| Compound | Symmetry | measured | Functional | Remark | Result |
|---|---|---|---|---|---|
| cubic BaFeO3 | Pm-3m | saturation moment per atom = 0.7 μB (cubic perovskite, powder, in a saturating field, magnetisation) | r2SCAN+U | - | largest atom-resolved magnetic moment 3.60 μ_B; saturation magnetisation μ_0M_s 0.75 T; Fermi-level spin polarization magnitude 62 %; energy of the lowest non-ferromagnetic order relative to the ferromagnetic state 30 meV per magnetic atom |
| Fe2O(BO3) warwickite | No. 14 | - | r2SCAN+U+rVV10 | - | largest atom-resolved magnetic moment 3.95 μ_B; saturation magnetisation μ_0M_s 0.00 T; energy of the lowest non-ferromagnetic order relative to the ferromagnetic state -47 meV per magnetic atom |
| Fe7Si4O16 | No. 14 | - | r2SCAN+U | - | largest atom-resolved magnetic moment 3.99 μ_B; saturation magnetisation μ_0M_s 0.00 T; energy of the lowest non-ferromagnetic order relative to the ferromagnetic state -37 meV per magnetic atom |
| lithium cobalt oxide Li2CoO2 | No. 164 | - | r2SCAN+U | - | largest atom-resolved magnetic moment 2.63 μ_B; saturation magnetisation μ_0M_s 0.00 T; energy of the lowest non-ferromagnetic order relative to the ferromagnetic state -1 meV per magnetic atom |
| double perovskite Gd2ZnTiO6 | - | - | r²SCAN | - | largest atom-resolved magnetic moment 6.85 μ_B; saturation magnetisation μ_0M_s 0.00 T; energy of the lowest non-ferromagnetic order relative to the ferromagnetic state -2 meV per magnetic atom |
| Pr5GeSi2 | I4/mcm | - | r²SCAN | 4f moments left out | largest atom-resolved magnetic moment 0.37 μ_B; saturation magnetisation μ_0M_s 0.05 T; Fermi-level spin polarization magnitude 41 %; energy of the lowest non-ferromagnetic order relative to the ferromagnetic state 27 meV per magnetic atom |
| Ta-Mo-Fe compound Ta6MoFe | No. 139 | - | r²SCAN | - | largest atom-resolved magnetic moment 1.64 μ_B; saturation magnetisation μ_0M_s 0.00 T; Fermi-level spin polarization magnitude 0.00 %; energy of the lowest non-ferromagnetic order relative to the ferromagnetic state -18 meV per magnetic atom |
| barium cerium copper oxide Ba2CeCu4O8 | No. 65 | - | r2SCAN+U | - | largest atom-resolved magnetic moment 0.60 μ_B; saturation magnetisation μ_0M_s 0.00 T; Fermi-level spin polarization magnitude 0.00 %; energy of the lowest non-ferromagnetic order relative to the ferromagnetic state -104 meV per magnetic atom |
| Gd3MgO | Pm-3m | - | r²SCAN | - | largest atom-resolved magnetic moment 7.08 μ_B; saturation magnetisation μ_0M_s 0.00 T; Fermi-level spin polarization magnitude 0.00 %; energy of the lowest non-ferromagnetic order relative to the ferromagnetic state -16 meV per magnetic atom |
| NiAlTeO6 | No. 7 | - | r2SCAN+U | - | largest atom-resolved magnetic moment 1.05 μ_B; saturation magnetisation μ_0M_s 0.00 T; energy of the lowest non-ferromagnetic order relative to the ferromagnetic state -1 meV per magnetic atom |
| NiFe2O4 | P4122 | NiFe2O4 (inverse spinel, Fd-3m): ordered moment = 4.73 μB (for Fe, octahedral B site, neutron diffraction); NiFe2O4 (trevorite, Fd-3m): saturation magnetisation = 0.339 T | r2SCAN+U | - | largest atom-resolved magnetic moment 3.94 μ_B; saturation magnetisation μ_0M_s 0.32 T; energy of the lowest non-ferromagnetic order relative to the ferromagnetic state -208 meV per magnetic atom |
| Mn2GeO4 | Imma | - | r²SCAN | - | largest atom-resolved magnetic moment 4.18 μ_B; saturation magnetisation μ_0M_s 0.00 T; energy of the lowest non-ferromagnetic order relative to the ferromagnetic state -75 meV per magnetic atom |
| barium gadolinium ruthenium oxide Ba2GdRuO6 | No. 225 | - | r²SCAN | - | largest atom-resolved magnetic moment 6.81 μ_B; saturation magnetisation μ_0M_s 0.00 T; energy of the lowest non-ferromagnetic order relative to the ferromagnetic state -44 meV per magnetic atom |
| Fe-Co-Ga compound FeCo5Ga2 | No. 166 | - | r²SCAN | - | largest atom-resolved magnetic moment 3.04 μ_B; saturation magnetisation μ_0M_s 1.37 T; Fermi-level spin polarization magnitude 14 %; energy of the lowest non-ferromagnetic order relative to the ferromagnetic state 111 meV per magnetic atom |
| MoCr3 | Cmcm | - | r²SCAN | - | largest atom-resolved magnetic moment 2.61 μ_B; saturation magnetisation μ_0M_s 0.02 T; Fermi-level spin polarization magnitude 5 %; energy of the lowest non-ferromagnetic order relative to the ferromagnetic state -217 meV per magnetic atom |
| K2VS2F | No. 10 | - | r²SCAN | - | largest atom-resolved magnetic moment 1.40 μ_B; saturation magnetisation μ_0M_s 0.00 T; energy of the lowest non-ferromagnetic order relative to the ferromagnetic state -57 meV per magnetic atom |
| magnesium tantalum vanadium oxide MgTa4VO12 | No. 1 | - | r2SCAN+U | - | largest atom-resolved magnetic moment 2.11 μ_B; saturation magnetisation μ_0M_s 0.00 T; energy of the lowest non-ferromagnetic order relative to the ferromagnetic state -4 meV per magnetic atom |
| vanadium tungsten boride VW2B4 | No. 71 | - | r²SCAN | - | largest atom-resolved magnetic moment 0.47 μ_B; saturation magnetisation μ_0M_s 0.00 T; Fermi-level spin polarization magnitude 0.00 %; energy of the lowest non-ferromagnetic order relative to the ferromagnetic state -11 meV per magnetic atom |
| CeRh2Si | Cmcm | - | r²SCAN | the magnetic order is undecided | largest atom-resolved magnetic moment 0.78 μ_B; saturation magnetisation μ_0M_s 0.00 T; Fermi-level spin polarization magnitude 0.00 %; energy of the lowest non-ferromagnetic order relative to the ferromagnetic state -2 meV per magnetic atom |
| Dy2VO5 | Pnma | - | r2SCAN+U | 4f moments left out | largest atom-resolved magnetic moment 0.72 μ_B; saturation magnetisation μ_0M_s 0.00 T; energy of the lowest non-ferromagnetic order relative to the ferromagnetic state -4 meV per magnetic atom |
| Fe-Co compound Fe5Co | No. 65 | - | r²SCAN | - | largest atom-resolved magnetic moment 2.89 μ_B; saturation magnetisation μ_0M_s 2.53 T; Fermi-level spin polarization magnitude 53 %; energy of the lowest non-ferromagnetic order relative to the ferromagnetic state 123 meV per magnetic atom |
| rhodochrosite (MnCO3) | No. 167 | ordered moment = 5 μB (calcite, for Mn) | r²SCAN | - | largest atom-resolved magnetic moment 4.27 μ_B; saturation magnetisation μ_0M_s 0.00 T; energy of the lowest non-ferromagnetic order relative to the ferromagnetic state -21 meV per magnetic atom |
| NiGe(BO3)2 | R-3 | - | r2SCAN+U | the magnetic order is undecided | largest atom-resolved magnetic moment 1.74 μ_B; saturation magnetisation μ_0M_s 0.27 T; energy of the lowest non-ferromagnetic order relative to the ferromagnetic state 0.0 meV per magnetic atom |
| silver manganese indium telluride AgMnInTe3 | No. 8 | - | r²SCAN | - | largest atom-resolved magnetic moment 4.35 μ_B; saturation magnetisation μ_0M_s 0.00 T; energy of the lowest non-ferromagnetic order relative to the ferromagnetic state -31 meV per magnetic atom |